Simulation summary

MgAg4Au5 (P4/mmm); r2SCAN meta-GGA; calculated band gap E_g: 0.00 eV
Ba5Sr3 (Pmm2); r2SCAN meta-GGA; calculated band gap E_g: 0.00 eV
NaBiWO4(SO4) (I-4); HSE06 hybrid DFT; calculated band gap E_g: 5.21 eV
filled skutterudite ThFe4P12; HSE06 hybrid DFT; calculated band gap E_g: 1.08 eV
Na6CeO5 (I4mm); HSE06 hybrid DFT; calculated band gap E_g: 4.08 eV
NaFe2Br8 (P-1); HSE06 hybrid DFT; calculated band gap E_g: 1.49 eV
GdYO2(OH)2 (Pm); HSE06 hybrid DFT; calculated band gap E_g: 5.63 eV
V3O7 (P21); HSE06 hybrid DFT; calculated band gap E_g: 1.90 eV
Cu3AsSeS3 (Cm); HSE06 hybrid DFT; calculated band gap E_g: 0.40 eV
MoPd4Cu (Pmmm); r2SCAN meta-GGA; calculated band gap E_g: 0.00 eV
Tl2U2SnSe6 (C2/m); HSE06 hybrid DFT; calculated band gap E_g: 1.77 eV
LiAgThSe3 (Cmcm); HSE06 hybrid DFT; calculated band gap E_g: 2.41 eV
HoYCBr2 (P3m1); r2SCAN+rVV10 (remark: 4f levels left out); calculated band gap E_g: 1.09 eV
CrMnRuSb (F-43m); r2SCAN meta-GGA; calculated band gap E_g: 0.00 eV
pyrite-type PdS2 (Pa-3); HSE06 hybrid DFT; calculated band gap E_g: 0.00 eV; vs measured: PdS2 (Pbca): band gap 0.7 eV
La12Ni6Au (Im-3); r2SCAN meta-GGA; calculated band gap E_g: 0.00 eV
Pb3V4O3F19 (Cc); HSE06 hybrid DFT; calculated band gap E_g: 3.38 eV
PdCrTe4 (P2/m); HSE06 hybrid DFT; calculated band gap E_g: 0.00 eV
Na3LiPa2Se6 (C2/m); HSE06 hybrid DFT; calculated band gap E_g: 2.25 eV
Sc4Ru2RhIn (R-3m); r2SCAN meta-GGA; calculated band gap E_g: 0.00 eV
CaV2O6 (C2/m); GW (G0W0@r2SCAN); calculated band gap E_g: 5.14 eV
Rb3GdO3 (C2/m); HSE06 hybrid DFT; calculated band gap E_g: 3.39 eV
TiTe (Pnma); HSE06 hybrid DFT; calculated band gap E_g: 0.15 eV
Sn5Sb (P6/mmm); r2SCAN meta-GGA; calculated band gap E_g: 0.00 eV